When orthorhombic ordered YGa2Sc0.5Al0.5N4 (Amm2) is calculated with DFT (PBEsol), the onset of the high-absorption region (α ≥ 10/μm) is 3.146 eV, the reflectance R at λ = 589 nm is 24.19 %, the n(589 nm) is 2.934, the 589 nm extinction coefficient is 0.061, the n(193 nm) is 2.033 and the 193 nm extinction coefficient is 1.992.
When rhombohedral SnGeO3 (R-3) (ε_[11-20] = -1%, uniaxial) is calculated with HSE06 hybrid DFT, the calculated smallest valence-to-conduction band gap at the same k-point is 3.924 eV.
When C14H16Cl2N2O6 (P-1) (at 8 GPa) is calculated with HSE06+D3(BJ) (remark: doubtful), the orientationally averaged effective hole mass (harmonic average) is 3.974 m0.
We ran MACE-MPA-0 (machine-learned potential) on orthorhombic Hf2TaPtSi4 (Pmm2) (remark: doubtful: it relaxed to a cell whose proportions differ from the given one's by over 8%) and found that its V/N is 16.6 Å³/atom.
We ran HSE06 hybrid DFT on Ba2AlO3Br (P4/nmm) (remark: doubtful: it includes the strain energy of another functional's geometry) and found that its formation energy from the elements is -2.80 eV/atom.
When In3Au2Co2Sb3 (P3m1) is calculated with PET-OMat-S (machine-learned potential), the frequency of the lowest Γ-point optical mode (negative values denote imaginary frequencies) is 35.37 cm-1.
When Ag4In4Se5S3 (P1) (+2% biaxial strain in the (001) plane) is calculated with DFT (PBEsol), the energy difference ΔE with respect to the unstrained lattice is 4.643 meV atom⁻¹ and the average in-plane stress (tensile positive) is 1.476 GPa.
When rhombohedral P (ε_[1-100] = -0.5%, uniaxial) is calculated with r2SCAN+D3(BJ), the average lateral strain is 0.127 %.
We ran HSE06 hybrid DFT on hexagonal SiO2 (P6322) (ε_[0001] = -1.6%, uniaxial) and found that its V/N is 15.9 Å³/atom. When unstrained SiO2 (P3121) is measured, the volume is 12.62 Å³/atom (diffraction).
We ran r2SCAN meta-GGA on tetragonal V4GaSi (P4/mmm) and found that its V/N is 13.3 Å³/atom.
We ran HSE06 hybrid DFT on Heusler MnCo2Ge and found that its magnetic moment per atom is 1.35 μB per atom. Experiment gives it a saturation moment per atom of 1.232 μB.
When orthorhombic PtSi4 (Ccce) (at 7.5 gigapascals) is calculated with DFT (PBEsol), the V/N is 14.4 Å³/atom.
We ran DFT (PBEsol) on orthorhombic Li2GeS3 (Imm2) and found that its mass per unit volume is 2.516 g cm⁻³, its mean nearest-neighbour distance is 2.267 Å, its a-axis lattice constant is 3.686 Å, its unit cell dimension b is 11.51 Å, its cell length c is 5.684 Å and its average nearest-neighbor distance at the 4-coordinate Li site is 2.413 Å.
We ran HSE06+D3 on monoclinic CHN5O3 (Cc) (-2.4% [001] uniaxial strain, lateral dimensions fixed) (remark: doubtful) and found that its m_e* is 9.21 m0.
When cubic Ti3Pt (Pm-3m) is calculated with SevenNet-l3i5 (machine-learned potential) (remark: without LO-TO splitting), the top zone-centre optical mode is 145 cm-1.
When rhombohedral Ca3Fe2O6 (R-3c) is calculated with HSE06 hybrid DFT, the magnetic moment per atom is 0.55 μB per atom.
We ran r2SCAN meta-GGA on rhombohedral MgNiSn2O6 (R3) (opposite spins on successive (10-11) layers) and found that its mass per unit volume is 6.180 g cm⁻³ and its mean nearest-neighbour distance is 2.037 Å.
We ran HSE06+D3(BJ) on triclinic C13H12N2O2 (P-1) (at 1 gigapascals) (remark: doubtful: the cell isn't fully relaxed; without LO-TO splitting) and found that its top zone-centre optical mode is 3257 cm-1.
We ran PET-OMat-S (machine-learned potential) on orthorhombic Zr3SiAs (Cmcm) and found that its frequency of the lowest Γ-point optical mode (negative values denote imaginary frequencies) is 75.50 cm-1.
When trigonal ordered Mo0.5W0.5Al5 (P312) is calculated with DFT (PBEsol), the elastic stiffness constant C33 is 290.6 GPa, the elastic stiffness constant C44 is 110.2 GPa, the Poisson's ratio (Voigt–Reuss–Hill average) is 0.189, the speed of sound (longitudinal, polycrystalline) is 7.276 km s⁻¹, the v_t (polycrystal) is 4.504 km s⁻¹ and the Debye temperature (elastic) is 597.6 K.
We ran revTPSS on monoclinic CaZrTi2O7 (C2) and found that its formation energy from the elements is -3.13 eV/atom. As measured, CaZrTi2O7 (zirconolite, C2/c) has a formation enthalpy of -3713.8 kJ/mol (298.15 K, oxide melt solution calorimetry).
When CsCl-type LaP is calculated with MACE-MPA-0 (machine-learned potential), the formation energy from the elements is -1.22 eV/atom. In the lab, LaP (NaCl type, Fm-3m) shows a formation enthalpy of -72.2 kcal/mol, or -1.57 eV/atom.
We ran r2SCAN meta-GGA on cubic SrHfPb2O6 (F-43m) and found that its calculated band gap is 3.05 eV.
We ran PET-OMAD-S+D3(BJ) (machine-learned potential) on chalcopyrite AgInTe2 and found that its elastic stiffness constant C44 is 20.76 GPa, its Poisson's ratio (Voigt–Reuss–Hill average) is 0.365, its speed of sound (longitudinal, polycrystalline) is 3.331 km s⁻¹, its v_t (polycrystal) is 1.537 km s⁻¹ and its Debye temperature (elastic) is 162.5 K. When it is measured, the longitudinal speed of sound is 3.159 km/s (diamond-like, ceramic, ultrasonic resonance interference), the transverse speed of sound is 1.504 km/s (polycrystal, 295 K, ultrasonic pulse-echo) and the Debye temperature is 156 K (calorimetric, low-temperature heat capacity).
We ran HSE06 hybrid DFT on cubic NbCo4Pt (F-43m) (+3% isotropic strain within the (001) plane) and found that its calculated band gap is 0.00 eV.
When Sc2Zn (I4/mmm) (on the lattice of Sc2Ag) is calculated with DFT (PBEsol), the reflectance R at λ = 589 nm is 50.83 %, the n(589 nm) is 2.473, the 589 nm extinction coefficient is 2.838, the n(193 nm) is 1.007 and the 193 nm extinction coefficient is 2.565.
When Ba2BiBr (R-3m) (-3% biaxial strain in the (0001) plane) is calculated with DD-RSH-CAM, the calculated band gap is 1.40 eV.
We ran SG4 on monoclinic YCuGeS3 (P21/m) (in the YCuSnS3 lattice) and found that its calculated band gap is 1.01 eV.
When a two-dimensional structure of GeSb2Se4 is calculated with r2SCAN meta-GGA (remark: doubtful), the IP is 4.91 eV.
When monoclinic ordered RuSi0.5Ge0.5 (P21) is calculated with HSE06 hybrid DFT, the formation energy from the elements is -0.65 eV/atom.
When monoclinic Cr8Al (C2/m) is calculated with r2SCAN meta-GGA, the average nearest-neighbor distance at the 14-coordinate Cr site is 2.624 Å.
We ran DFT-LDA on Ge3SbO4F3 (R3) (remark: doubtful: it includes the strain energy of another functional's geometry) and found that its formation energy from the elements is -1.72 eV/atom.